Calculated properties

hexagonal LuKPo2 (P6_3/mmc, no. 194); vdW-DF-C09; volume 36 Å³ per atom
KLaSeTe (R3m); PET-OMAD-S (machine-learned potential); volume 34 Å³ per atom
rhombohedral V2HfC2 (R-3m, no. 166); r2SCAN-L; volume 12 Å³ per atom
cubic Ag3SO4F (P-43m, no. 215), under uniaxial strain of -2% in the [110] direction; LDA; volume 13 Å³ per atom
TaZr2CN2 (Imm2); HSE06; volume 12 Å³ per atom
orthorhombic SnGa3Ba2 (Pmm2, no. 25); N12; volume 29 Å³ per atom
hexagonal Sc4C2SbTe (P-6m2, no. 187); PBEsol; volume 18 Å³ per atom
2H-Ge, biaxially strained by +2.4% in the (11-20) plane; vdW-DF3-opt2; volume 24 Å³ per atom [measured: unstrained Ge (Fd-3m): volume 22.63 Å³/atom (diffraction)]
Pd2GeSi (Fm-3m); MACE-MPA-0 (machine-learned potential); volume 15 Å³ per atom
monoclinic Hf3Ca2O8 (C2/m, no. 12); MS0; volume 14 Å³ per atom
tetragonal ZnNiPtTi (I-4m2, no. 119), under uniaxial strain of -1.5% in the [100] direction; r2SCAN; volume 13 Å³ per atom
trigonal Ge4SnC3 (P3m1, no. 156); r2SCAN; volume 16 Å³ per atom